First-principles data

[HSE06] InGa6As7 in R3: CBM effective mass = 0.05 mₑ
[r2SCAN] Sn3CoNi12 in P4/mmm: N(E) within ~0.4 eV of E_F = 0.807 states/eV per atom, spin polarization near the Fermi level = -41.67 %, largest local spin magnetic moment μ_spin = 2.169 μ_B
[N12-SX] InGa2AlAs4 in I-4: CBM effective mass = 0.08 mₑ
[r²SCAN+D3(BJ)] Sc2H2ClBr3 in P3m1 (remark: doubtful): CBM effective mass = 2.01 mₑ
[HSE06] BeMgO2 in I-42d: E_f = -2.74 eV/atom
[PBEsol] RuWMoO8 in Cm, +1.5% biaxial strain in the (100) plane, other dimensions held (remark: doubtful): E_strain = 8.833 meV/atom
[SOGGA] Hg2Zn2S3Te in R3m, -1% biaxial strain in the (11-20) plane: cell volume per atom = 23.7 Å3/atom
[r2SCAN] oxovanadium(V) phosphate in P4/nmm, initial structure: P4/n: crystallographic density D_x = 3.322 g cm⁻³, average nearest-neighbor distance = 1.548 Å, unit-cell edge length a = 6.187 Å, d_min(V–any atom) = 1.584 Å
[PBEsol] Fe6Mn3PdNi2 in P4/mmm (remark: doubtful): crystallographic density D_x = 9.142 g cm⁻³, average nearest-neighbor distance = 2.457 Å, unit-cell edge length a = 2.492 Å, c-axis length = 21.16 Å, average Mn-site bond length (12 nearest neighbors) = 2.464 Å
[PET-OMAD-S (machine-learned potential)] AgSn2InTe4 in P2/m, -1.5% (100) biaxial strain: E_strain = 2.322 meV/atom, mean in-plane stress σ_∥ (positive = tensile) = -0.908 GPa
[r2SCAN] MnFe2Pd2Ni7 in Pmm2, +3% biaxial strain in the (001) plane: N(E) within ~0.4 eV of E_F = 0.586 states/eV per atom, spin polarization near the Fermi level = -52.10 %, largest local spin magnetic moment μ_spin = 3.743 μ_B
[PBEsol] Sr6Al2O in Fm-3m (remark: without LO-TO splitting): top zone-centre optical mode = 266 cm⁻¹
[PBEsol] Cd2Mg5S7 in R3m: computed bandgap energy = 2.06 eV
[r2SCAN] Pd7In in I4/mmm: N(E) within ~0.2 eV of E_F = 1.192 states/eV per atom
[HSE06] calcium monotelluride in Pm-3m, at 1.5 gigapascals: computed bandgap energy = 0.32 eV [experimental value: CaTe (Fm-3m) at ambient pressure: optical gap = 4.1 eV]
[PBEsol+DMFT] dicalcium cuprate in Immm: maximum PM-phase persistent d-shell moment = 0.746 μ_B, maximum instantaneous local moment of a d shell = 0.904 μ_B